Calculated properties

trigonal Li3AgAu2At6 [P31m] / AM05 (remark: doubtful: it includes the strain energy of another functional's geometry) / mixing energy relative to LiAgAt2 and LiAuAt2 in the P3m1 structure: 2.462 meV atom⁻¹
monoclinic Bi2S2Te [C2/m] / LDA (VWN) / hole effective mass (harmonic mean over directions): 0.967 mₑ
hexagonal Zr2In [P6_3/mmc] / GAM / wavenumber of the lowest-lying optical phonon at the Brillouin zone centre (negative if imaginary): 59.48 cm-1
orthorhombic aluminum thiophosphate [I222] / PET-OMAD-S+D3(BJ) (machine-learned potential) (remark: doubtful: it relaxed to a cell whose proportions differ from the given one's by over 8%) / volume: 21.8 A^3/atom; vs experiment: AlPS4 (P222): volume = 23.99 Å³/atom (diffraction)
trigonal RbCu3SSe [P3m1] / HSE06 / calculated minimum vertical band gap: 2.895 eV
rhombohedral MgY2GeO6 [R-3] / PET-OMat-S (machine-learned potential) / volume: 11.4 A^3/atom
TaVMn [Imma] / r2SCAN / wavenumber of the lowest-lying optical phonon at the Brillouin zone centre (negative if imaginary): 146.1 cm-1
SrSnSe2 [R-3m] / BEEF-vdW / bulk modulus B: 42 GPa
trigonal Al3As2Sb [P3m1] / PBEsol+D3 / bulk modulus B: 66 GPa
tetragonal BaSn2S3 [I4/mmm] / PBEsol / wavenumber of the lowest-lying optical phonon at the Brillouin zone centre (negative if imaginary): -91.18 cm-1 / threshold energy for strong absorption (10 per micrometer): 1.216 eV / reflectance at 589 nm: 44.44 % / n at 589 nm: 3.943 / Im(ñ) at 589 nm: 1.988 / n at 193 nm: 1.578
LaPd4Zn [Cmmm] / SCAN (remark: doubtful: it includes the strain energy of another functional's geometry) / formation energy per atom: -0.76 eV/atom
monoclinic Rb2AuCuSe2 [C2/m] / HSE06 / ρ_calc: 4.588 g cm⁻³ / mean nearest-neighbour distance: 2.714 angstrom / lattice parameter along the a axis: 15.36 angstrom / b lattice parameter: 5.185 angstrom / cell length c: 5.359 angstrom / ∠(a, c) of the conventional cell: 90.79 degrees
trigonal ordered ZrS0.25Se1.75 [P3m1] / r2SCAN+D3(BJ) / ρ_calc: 5.223 g cm⁻³ / mean nearest-neighbour distance: 2.668 angstrom / lattice parameter along the a axis: 3.771 angstrom / cell length c: 24.52 angstrom / average distance from the Zr site to its 6 nearest neighbors: 2.673 angstrom
monoclinic ordered ZnS0.5Se0.25Te0.25 [Pm] / HISS / calculated band gap E_g: 2.36 eV
tetragonal ordered Hf0.5Zr1.5Pt [P4mm] / r2SCAN / ρ_calc: 11.79 g cm⁻³ / mean nearest-neighbour distance: 2.881 angstrom / lattice parameter along the a axis: 3.355 angstrom / cell length c: 10.54 angstrom / average distance from the Pt site to its 12 nearest neighbors: 3.043 angstrom
Mg2GeO4 [Fd-3m] / PBEsol+D3(BJ) / formation energy per atom: -2.47 eV/atom